Ta2Nb2V3N7 (C2/m) (-1.2% biaxial strain in the (001) plane) was studied in DFT (PBEsol), where its atomic volume equals 9.6 Å³ per atom. orthorhombic K2Se3 (No. 36) (-2% biaxial strain in the (010) plane) was studied in DFT (PBE), where its atomic volume equals 30.9 Å³ per atom. When unstrained K2Se3 (Cmc21) is measured, the volume is 30.89 Å³/atom (diffraction). Within PET-OMAD-S (machine-learned potential), InCu3O2 (R-3m) (at 10 GPa) is found to have an atomic volume of 13.4 Å³ per atom. rhombohedral GaIn2O6Sc (No. 146) was studied in DFT-LDA, where its atomic volume equals 11.5 Å³ per atom. Within r2SCAN meta-GGA, rhombohedral AlO6Y3 (No. 148) is found to have an atomic volume of 13.0 Å³ per atom. hexagonal Ge3LaPd2 (No. 191) was studied in PET-OMat-S (machine-learned potential), where its atomic volume equals 19.4 Å³ per atom. Within DFT (PBE), LuScTa2O8 (P2) (-2.25% biaxial strain in the (001) plane) is found to have an atomic volume of 11.9 Å³ per atom. Within vdW-DF, orthorhombic IrO4Pt (No. 65) is found to have an atomic volume of 11.5 Å³ per atom.